Simulation summary

Crystal & Symmetry & System & Method & Remark & Result & lab value \\
\hline
TaCrAlC & P6_3mc & - & PBEsol & - & density 8.998 g/cc; nearest-neighbor distance averaged over all atoms 2.183 Å; lattice parameter along the a axis 2.972 Å; c-axis lattice parameter 13.12 Å; mean Ta-site bond distance (CN = 3) 2.158 Å & - \\
zinc-blende GaP & F-43m & - & PBE & - & density 4.002 g/cc; nearest-neighbor distance averaged over all atoms 2.385 Å; lattice parameter along the a axis 5.508 Å; mean P-site bond distance (CN = 4) 2.385 Å & density 4130 kg/m³ (cubic -43m), a = 5.45 Å (zinc blende) \\
PbTi2SnS6 & P4/mmm & - & PBEsol & - & density 4.936 g/cc; nearest-neighbor distance averaged over all atoms 2.537 Å; lattice parameter along the a axis 4.691 Å; c-axis lattice parameter 9.389 Å; mean S-site bond distance (CN = 2) 2.346 Å & - \\
SnPtTe4 & P2/m & - & PBE+D3(BJ) & - & density 8.471 g/cc; nearest-neighbor distance averaged over all atoms 2.774 Å; lattice parameter along the a axis 5.361 Å; lattice constant b 4.141 Å; c-axis lattice parameter 7.278 Å; cell angle beta (conventional cell) 90.73 deg & - \\
ordered In0.5Ga0.5AlS3 & R3 & - & PBE & - & density 3.745 g/cc; nearest-neighbor distance averaged over all atoms 2.427 Å; lattice parameter along the a axis 6.261 Å; c-axis lattice parameter 16.88 Å; mean S-site bond distance (CN = 4) 2.506 Å & - \\
In2SiS & R3m & - & LDA & - & density 4.582 g/cc; nearest-neighbor distance averaged over all atoms 2.548 Å; lattice parameter along the a axis 4.256 Å; c-axis lattice parameter 20.09 Å; mean Si-site bond distance (CN = 4) 2.517 Å & - \\
TaRu2 & Fd-3m & - & PBEsol & - & density 14.04 g/cc; nearest-neighbor distance averaged over all atoms 2.666 Å; lattice parameter along the a axis 7.129 Å; mean Ru-site bond distance (CN = 6) 2.521 Å & - \\
LiAg2Sn & P4/mmm & - & r²SCAN & - & density 7.804 g/cc; nearest-neighbor distance averaged over all atoms 2.937 Å & - \\
Rb2AgI3 & P-3m1 & - & r²SCAN & - & density 4.394 g/cc; nearest-neighbor distance averaged over all atoms 3.402 Å; lattice parameter along the a axis 4.813 Å; c-axis lattice parameter 12.42 Å; mean Rb-site bond distance (CN = 6) 3.629 Å & Rb2AgI3 (K2AgI3 type, Pnma): density 4.23 g/cm³ (single crystal, measured density) \\
P5Br2 & R-3m & - & PBE+D3(BJ) & - & density 3.927 g/cc; nearest-neighbor distance averaged over all atoms 2.479 Å; lattice parameter along the a axis 3.370 Å; c-axis lattice parameter 40.59 Å; mean Br-site bond distance (CN = 3) 2.749 Å & - \\
ordered W0.5Mo0.5N & P-3m1 & - & PBE & - & density 12.61 g/cc; nearest-neighbor distance averaged over all atoms 2.183 Å; lattice parameter along the a axis 2.856 Å; c-axis lattice parameter 5.740 Å; mean W-site bond distance (CN = 6) 2.181 Å & - \\
BaAl2SnO6 & R32 & - & PBE & - & density 5.870 g/cc; nearest-neighbor distance averaged over all atoms 2.012 Å; lattice parameter along the a axis 5.410 Å; c-axis lattice parameter 13.60 Å; mean Sn-site bond distance (CN = 3) 2.063 Å & - \\
CrWN2 & R-3m & - & PBEsol & not the ground state & density 11.71 g/cc; nearest-neighbor distance averaged over all atoms 2.080 Å; lattice parameter along the a axis 2.917 Å; c-axis lattice parameter 15.23 Å; mean W-site bond distance (CN = 6) 2.170 Å & - \\
Ni5Al3 & Cmmm & - & PBEsol & - & density 6.866 g/cc; nearest-neighbor distance averaged over all atoms 2.427 Å; lattice parameter along the a axis 6.574 Å; lattice constant b 7.393 Å; c-axis lattice parameter 3.727 Å; mean Al-site bond distance (CN = 12) 2.539 Å & density 6.7 g/cm³ \\
Y4PSe3 & Pm-3m & - & PBE & - & density 5.479 g/cc; nearest-neighbor distance averaged over all atoms 2.869 Å; lattice parameter along the a axis 5.738 Å; mean Se-site bond distance (CN = 6) 2.869 Å & - \\
cubic perovskite CaZrO3 & - & - & r²SCAN & - & density 4.283 g/cc; nearest-neighbor distance averaged over all atoms 2.226 Å; lattice parameter along the a axis 4.112 Å; mean Zr-site bond distance (CN = 6) 2.056 Å & a = 4.02 Å (diffraction); CaZrO3 (perovskite type, Pnma): density 4.621 g/cm³ (X-ray cell volume) \\
Ba2LaRuO6 & C2/m & at 5 GPa & PBE & - & density 6.565 g/cc; nearest-neighbor distance averaged over all atoms 2.153 Å; shortest interatomic distance involving Ru 1.961 Å & - \\
L10 NbIr & - & - & PBEsol & - & density 15.24 g/cc; nearest-neighbor distance averaged over all atoms 2.783 Å; lattice parameter along the a axis 2.837 Å; c-axis lattice parameter 3.859 Å; mean Ir-site bond distance (CN = 12) 2.801 Å & density 15.2 g/cm³ (L1_0), a = 2.848, c = 3.863 Å (diffraction) \\
YInN2 & P-4m2 & - & PBEsol & - & density 5.779 g/cc; nearest-neighbor distance averaged over all atoms 2.202 Å; lattice parameter along the a axis 3.653 Å; c-axis lattice parameter 4.989 Å; mean In-site bond distance (CN = 4) 2.192 Å & - \\
RbYOTe & Pmm2 & - & PBEsol & - & density 4.047 g/cc; nearest-neighbor distance averaged over all atoms 2.537 Å; lattice parameter along the a axis 3.880 Å; lattice constant b 5.334 Å; c-axis lattice parameter 6.303 Å; mean Te-site bond distance (CN = 2) 2.947 Å & - \\
PdNiSn2 & P2_1/m & - & PBE & - & density 8.950 g/cc; nearest-neighbor distance averaged over all atoms 2.607 Å; lattice parameter along the a axis 5.984 Å; lattice constant b 3.915 Å; c-axis lattice parameter 6.375 Å; cell angle beta (conventional cell) 90.19 deg & - \\
1T-ZrTe2 & P-3m1 & - & rVV10 & - & density 6.116 g/cc; nearest-neighbor distance averaged over all atoms 2.937 Å; lattice parameter along the a axis 4.015 Å; c-axis lattice parameter 6.736 Å; mean Zr-site bond distance (CN = 6) 2.937 Å & density 6.38 g/cm³, a = 3.95 Å (CdI2 type) \\
InBPSb & Pmm2 & - & PBE & - & density 5.251 g/cc; nearest-neighbor distance averaged over all atoms 2.223 Å; lattice parameter along the a axis 3.264 Å; lattice constant b 4.030 Å; c-axis lattice parameter 6.691 Å; mean B-site bond distance (CN = 4) 2.168 Å & - \\
In3GaBN5 & R3m & - & PBE & - & density 6.215 g/cc; nearest-neighbor distance averaged over all atoms 1.948 Å; lattice parameter along the a axis 3.339 Å; c-axis lattice parameter 41.09 Å; mean B-site bond distance (CN = 4) 1.865 Å & - \\